crystal & symmetry & case & functional & remark & result & expt. \\
\hline
cubic Ti-Ru-Al compound Ti₆Ru₇Al₁₆ & Fm3̄m & neutral missing aluminum atom (13-fold site), 29-atom cell & r2SCAN & - & DOS near EF (about ±0.4 eV) 0.560 states/eV per atom & - \\
orthorhombic manganese iron boride MnFeB₂ & Amm2 & neutral antisite manganese on the iron sublattice, 24-atom cell, from the pure elements & PBEsol & - & E_form -0.2 eV & - \\
tetragonal Ta-Mn-Pt compound TaMnPt₂ & I4/mmm & - & BEEF-vdW & - & magnetic moment 0.7 μ_B/atom & - \\
BaYBSe4 & P21/m & - & r2SCANh & - & theoretical widest gap in the density of states around EF 2.268 eV; theoretical energy separation between the highest filled and lowest empty states 2.268 eV & - \\
orthorhombic Sr-Pd-Al compound SrPd₂Al (100) & Pmmn & 8.6 Å film & r2SCAN+rVV10 & - & DOS near EF (about ±0.2 eV) 0.406 states/eV per atom & - \\
TaVGe & Pnma & - & r2SCAN & - & lattice parameter a 6.590 Å; unit-cell edge length b 3.444 Å; c-axis length 8.001 Å & - \\
rhombohedral Ti₄Co₇Ge₃Si₃ & R3m & neutral missing titanium atom (12-fold site), 34-atom cell, from the pure elements & LDA & doubtful: it includes the strain energy of another functional's geometry & E_form 3.4 eV & - \\
rhombohedral yttrium tin carbide Y₂SnC & R3̄m & - & r2SCAN & - & formation energy per atom -0.7 eV/atom & - \\
D022 MoNi₃ (100) & - & 3.5 Å film & HISS & - & DOS near EF (about ±0.2 eV) 0.660 states/eV per atom & - \\
L12 CoPt₃ & - & substitutional hafnium impurity at the cobalt site, 1 in 8 & r2SCAN & - & substitutional energy -3.7 eV & - \\
trigonal lanthanum gallium silicide LaGa₂Si₂ & P3̄m1 & substitutional antimony impurity at the silicon site, 1 in 18 & PET-MAD-S 1.6 (machine-learned potential) & - & substitutional energy -0.2 eV & - \\
tetragonal Sc-Rh-Al compound Sc₃Rh₂Al (110) & P4/mmm & 9.1 Å film & HISS & - & theoretical band gap Eg 0.0 eV & - \\
Ga5Al2Sb7 & P1 & Si substituting for Ga (site 1 of 3), 1 in 10 & LDA & doubtful: it includes the strain energy of another functional's geometry & substitutional energy 1.3 eV & - \\
monoclinic Sr-Ni-Pd-Sn compound Sr₂Ni₂Pd₄Sn & C2 & - & HSE06 & - & formation energy per atom -0.4 eV/atom & - \\
rhombohedral cesium chromium telluride CsCrTe₂ (112̄0) & R3̄m & 8.3 Å film & MS0 & - & ionization potential 3.5 eV & - \\
CaMg2Zn9 & C2/m & neutral Mg vacancy, 36-atom cell & r2SCAN & - & mean outward NN displacement Δr around the defect -0.031 Å; max. displacement of host atoms 0.101 Å & - \\
rock-salt gallium telluride & - & substitutional cobalt impurity at the gallium site, 1 in 16 & PBEsol & - & DOS near EF (about ±0.4 eV) 0.400 states/eV per atom & - \\
In2Al2P3As & P3m1 & Sn substituting for Al (next to 1 As and 3 P), 1 in 8 & HSE06 & - & theoretical energy separation between the highest filled and lowest empty states 0.000 eV & - \\
tetragonal tungsten molybdenum silicide WMo₄Si₃ & I4/mcm & - & PBEsol & - & elastic stiffness coefficient c33 438.7 GPa; elastic stiffness coefficient c44 110.5 GPa; νH 0.285; polycrystalline longitudinal elastic wave velocity vl 6.752 km s⁻¹; polycrystalline shear wave velocity 3.703 km s⁻¹; Debye characteristic temperature from elastic data 508.6 K & - \\
rhombohedral potassium scandium sulfide KScS₂ & R3̄m & substitutional arsenic impurity at the sulfur site, 1 in 14 & GAM & - & net spin magnetization integrated over the cell 1 μ_B; largest on-site spin moment 0.296 μ_B & - \\
orthorhombic Ni-Au compound Ni₁₃Au₃ & Amm2 & substitutional platinum impurity at the gold site (next to 2 Au and 10 Ni), 1 in 6 & TM & doubtful: it includes the strain energy of another functional's geometry & substitutional energy -0.7 eV & - \\
TaPtZn2 & P4mm & W substituting for Ta, 1 in 8 & BEEF-vdW & doubtful: it includes the strain energy of another functional's geometry & substitutional energy 0.7 eV & - \\
rhombohedral lanthanum iron silicide LaFe₂Si (112̄0) & R3m & 3.9 Å film & HSE12s & - & theoretical band gap Eg 0.0 eV & - \\
Ca₂SF₂ & - & thin film exposing the (112̄0) face, about 10 Å thick (on the ordered crystal's own axes), with Pb for the outermost Ca & PBEsol & - & ionization potential 5.0 eV & - \\
triclinic AuPSe₄ & P1̄ & substitutional arsenic impurity at the phosphorus site, 1 in 6 & r2SCAN+D3(BJ) & - & substitutional energy 0.6 eV & - \\
Rb2ZnGeSe4 & I-42m & Li substituting for Zn, 1 in 4 & PBEsol & - & substitutional energy 0.2 eV & - \\
tetragonal Sr-Ni-Ga compound SrNiGa₃ & I4mm & neutral missing gallium atom (5-fold site), 25-atom cell, from the pure elements & r2SCAN+rVV10 & doubtful: it includes the strain energy of another functional's geometry & E_form 1.5 eV & - \\
orthorhombic Ba-Rh compound Ba₃Rh (100) & Cmcm & 10.6 Å film & AM05 & doubtful: it includes the strain energy of another functional's geometry & E_surf 0.8 J/m^2 & - \\
trigonal Co-Pd compound CoPd & P3̄m1 & - & WC & - & DOS near EF (about ±0.2 eV) 1.177 states/eV per atom; spin polarisation near the Fermi level -59.07 %; largest on-site spin moment 1.865 μ_B & CoPd (alloy, Fm-3m): ordered moment 2 μB (for Co, neutron diffuse scattering) \\
hcp ruthenium & - & under +1.6% of biaxial strain in the (0001) plane & r2SCAN & - & DOS near EF (about ±0.4 eV) 0.812 states/eV per atom & - \\
monoclinic AgTeSe₄ (110) & P2/c & 4.0 Å film & r2SCAN & - & DOS near EF (about ±0.2 eV) 0.261 states/eV per atom & - \\
monoclinic Cd₅Se₃Te₂ & Cm & substitutional phosphorus impurity at the tellurium site (site 1 of 2), 1 in 6 & TASK & doubtful & net spin magnetization integrated over the cell 0.472 μ_B; largest on-site spin moment 0.047 μ_B & - \\